Q: What does BEEF-vdW give for Tl₃CuO₂ [C2/c]?
A: The formation energy is -0.57 eV atom⁻¹.

Task: estimate the r²SCAN+rVV10, averaged at 300 K result for In₂TeSe₂ [Cc].
Answer: mean hole effective mass mh* 0.77 m₀

Task: estimate the r²SCAN with independent particles and HSE06's gap, at 589 nm result for rock-salt BaO [Fm3̄m].
Answer: optical birefringence at λ = 589 nm (provided ħω is below the direct bandgap) 0.000 and refractive index n at 589 nm (below the direct band gap) 1.97

Q: What does r²SCAN+rVV10 give for NbMoTe2I2 [Imm2]?
A: The volumetric mass density is 6.84 g/cm³, the formation energy with respect to competing phases is 66 meV per atom and the crystal binding energy relative to isolated atoms is 3.89 eV atom⁻¹.

Task: estimate the HSE result for LiBO2 [P21/c].
Answer: calculated E_gap 7.46 eV
As measured, LiBO2 (P21/c) has an optical gap of 7.56 eV (vacuum-UV transmission cutoff).

Task: estimate the an optimally tuned hybrid with spin-orbit coupling result for CsZnInCl4 [Pnma].
Answer: calculated E_gap 5.98 eV

Task: estimate the HSE result for TlInS₂ [C2/c].
Answer: calculated E_gap 2.15 eV
In the lab, TlInS2 (C2/c) shows a band gap of 2.28 eV (layered, fundamental absorption edge).

Task: estimate the PBEsol with the coupling to phonons result for NbCoP2 [P63/mmc].
Answer: Sommerfeld coefficient 4.87 mJ/(mol K²)

Task: estimate the r²SCAN+rVV10 result for TlZn₂SbTe₄ [P3̄m1].
Answer: calculated E_gap 0.79 eV

Q: What does r²SCAN give for NaInO2 [R-3m]?
A: The formation energy is -1.88 eV atom⁻¹.

Task: estimate the r²SCAN result for Sn3SeS2 [P213] (remark: without LO-TO splitting).
Answer: highest optical phonon frequency at Γ 282 1/cm

Q: What does r²SCAN+rVV10 give for RaPbHf₂S₆ [R3]?
A: The frequency of the lowest Γ-point optical mode is 48 1/cm, the max. Gamma-point phonon frequency (incl. LO/TO splitting) is 439 1/cm and the average polar-mode frequency ⟨ω⟩ is 85 1/cm.

Q: What does r²SCAN give for Sr₃V₂O₈ [R3̄m]?
A: The r2SCAN-calculated ε_inf is 3.59.

Task: estimate the r²SCAN+rVV10 result for CsPdPtSe₃ [C2/m].
Answer: frequency of the lowest Γ-point optical mode 41 1/cm and max. Gamma-point phonon frequency (incl. LO/TO splitting) 244 1/cm

Q: What does a learned potential, quasi-harmonic to first order, on a structure that the potential relaxed and DFT didn't give for Cr₂Ni₃B₄ [Immm]?
A: The thermal expansion coefficient along the c axis at 300 K from a machine-learned potential is 6.8 ppm/°C.

Q: What does r²SCAN give for LiPd₄In₃ [Im3̄m]?
A: The volumetric mass density is 9.70 g/cm³, the formation energy with respect to competing phases is 4 meV per atom, the crystal binding energy relative to isolated atoms is 3.75 eV atom⁻¹ and the density of states at the Fermi level is 0.34 per eV per atom.

Task: estimate the HSE result for KCdSb [Pnma].
Answer: calculated minimum direct band gap 0.69 eV

Q: What does GGA-PBE give for RhTa₂Se₅ [Cmcm]?
A: The volume is 25.0 Å^3/atom.

Q: What does GGA-PBEsol give for LiSi₈ [P4̄3m]?
A: The volume is 18.3 Å^3/atom.

Q: What does r²SCAN+rVV10 give for nepheline (NaAlSiO₄) (remark: without LO-TO splitting)?
A: The highest optical phonon frequency at Γ is 1186 1/cm.

Task: estimate the r²SCAN result for ScReB₂ [Pnma].
Answer: bulk modulus B0 237 GPa

Task: estimate the r²SCAN result for KTlCl₂ [Fm3̄m] (remark: without LO-TO splitting).
Answer: highest optical phonon frequency at Γ 137 1/cm

Q: What does GGA-PBEsol give for beta-MoB2 [R-3m]?
A: The calculated E_gap is 0.00 eV.
When MoB2 (hexagonal, P6/mmm) is measured, the band gap is 0 eV (metallic, no gap).

Q: What does r²SCAN give for CaErMg₂ [Fm3̄m]?
A: The volumetric mass density is 3.72 g/cm³ and the density of states at the Fermi level is 0.82 per eV per atom.

Task: estimate the r²SCAN+rVV10 result for Ca₃S₂Br₂ [R3̄m].
Answer: volumetric mass density 3.08 g/cm³, formation energy with respect to competing phases 8 meV per atom and crystal binding energy relative to isolated atoms 4.65 eV atom⁻¹

Task: estimate the r²SCAN+rVV10 result for RbLiBeF₄ [P6₃].
Answer: total magnetic moment per atom 0.00 μB/atom

Task: estimate the r²SCAN result for ScOI [P21/c].
Answer: optical dielectric constant 4.41, frequency of the lowest Γ-point optical mode 15 1/cm, max. Gamma-point phonon frequency (incl. LO/TO splitting) 591 1/cm and Δn (in-plane) 0.161

Q: What does HSE06+D3 give for PdBr₂ [Pnnm]?
A: The calculated minimum direct band gap is 2.26 eV and the volumetric mass density is 5.68 g/cm³.
Experimentally, PdBr2 (monoclinic, P21/c) has a density of 5.173 g/cm³ (289 K).

Q: What does r²SCAN give for LiMgF₃ [Cmcm]?
A: The volumetric mass density is 3.02 g/cm³ and the crystal binding energy relative to isolated atoms is 4.67 eV atom⁻¹.

Q: What does r²SCAN give for CuGaO2 [Pna21]?
A: The conduction-band density of states effective mass is 0.88 m₀, the effective electron mass mn* in the direction of lowest mass is 0.44 m₀, the electron effective mass in the heaviest direction is 1.21 m₀, the interband spacing to the next-higher band at the electron band edge is 3.55 eV, the valence-band DOS effective mass is 19.51 m₀ and the minimum eigenvalue of the hole effective-mass tensor is 11.39 m₀.

Task: estimate the r²SCAN+rVV10 result for KNa₂TaS₄ [P4̄2₁c].
Answer: formation energy -1.39 eV atom⁻¹

Q: What does r²SCAN give for La3Ti2N6 [I4/mmm]?
A: The electrical resistivity due to phonon scattering at 300 K in the direction of highest conductivity, calculated with r²SCAN is 41.15 uOhm cm, the ratio of the largest to the smallest principal resistivity calculated with r2SCAN is 326.09, the phonon contribution to the resistivity at 77 K (Ziman formula, r2SCAN meta-GGA) is 6.16 uOhm cm, the r2SCAN phonon-limited TCR at 300 K is 0.43 % per K, the τ_Drude (300 K, r2SCAN) is 14.9 fs and the r2SCAN plasma frequency is 2.31 eV.